Formula  Symmetry  Case  Method  Remark  Result  experiment
InGaSeTe  -  freestanding sheet, both in-plane lattice constants changed by -1.2%  PBE0@PBE  doubtful  electron affinity χ 3.68 eV  -
tantalum pentoxide (Ta₂O₅)  Pmmn  -1% uniaxial deformation along [001]  DFT (PBE)  -  volume per atom 14.1 A^3/atom  unstrained Ta2O5 (Pmmm): volume = 12.73 Å³/atom (diffraction)